DFT results

1. AgNCO (P2<sub>1</sub>/m): vdW-DF cell volume per atom 17.2 A^3/atom [experiment: volume 14.89 Å³/atom (diffraction)]
2. Nb<sub>2</sub>MoNi (P4/mmm), (1 1 0) surface, 9.1 Å film: vdW-DF-C09 electron work function 4.27 eV
3. Zr<sub>3</sub>AlN (Cmcm), substitutional Pb on the Zr site (PbZr) (14-fold site), 16.7% Pb: GGA-PBEsol D(E) averaged from about 0.4 eV below to about 0.4 eV above E<sub>F</sub> 0.611 states/eV per atom
4. Sn<sub>3</sub>Ge<sub>3</sub>Si (P1), neutral Ge monovacancy (VGe) (site 1 of 6), 42-atom cell: GGA-PBEsol D(E) averaged from about 0.4 eV below to about 0.4 eV above E<sub>F</sub> 0.209 states/eV per atom
5. YbGd<sub>2</sub>In<sub>3</sub> (P-3m1): PET-OMat-S (machine-learned potential) cell volume per atom 26.9 A^3/atom
6. Rh2O3(II)-type gallia, (0 1 0) surface, 5.0 Å film: DFT-LDA ionization potential (IP) 6.83 eV
7. TiIrP (Pnma), neutral O in an interstitial position (O<sub>i</sub>), 24-atom cell, from the pure elements: SevenNet-0 (machine-learned potential) formation energy -1.29 eV
8. Ni8Zn3Hg3Ge2 (Amm2): GGA-PBEsol optical reflectivity at a wavelength of 589 nm 49.04 %, RI at 589 nm 2.236, extinction coefficient k at 589 nm 2.661, RI at 193 nm 1.345, extinction coefficient k at 193 nm 2.244
9. Ir<sub>5</sub>Rh<sub>4</sub>Co (P4/mmm): GGA-PBEsol transverse acoustic velocity v<sub>T</sub> in polycrystalline form 3.417 km/s, Debye temperature from elastic constants 474.5 K
10. Na<sub>2</sub>ZnSn<sub>2</sub>S<sub>6</sub> (Fdd2), substitutional In on the Sn site (InSn), 1 in 8: GGA-PBEsol (remark: doubtful: the moment doesn't fit the electron count, so bands are partly filled on this k-mesh) total spin magnetic moment of the cell 0.546 μ_B, maximum site-projected spin moment 0.139 μ_B
11. Mg<sub>3</sub>Ga<sub>2</sub>O<sub>6</sub> (R3m), neutral Mg monovacancy (VMg) (site 1 of 3), 33-atom cell: HSE calculated maximum gap around the Fermi energy 2.087 eV, calculated gap between the highest occupied and lowest unoccupied levels 0.000 eV, total spin magnetic moment of the cell 2 μ_B, maximum site-projected spin moment 0.736 μ_B
12. Fe6CoPd3Ni2 (P4mm): BEEF-vdW D(E) averaged from about 0.4 eV below to about 0.4 eV above E<sub>F</sub> 0.834 states/eV per atom, spin polarisation of the electronic states near the Fermi level -62.51 %, maximum site-projected spin moment 2.886 μ_B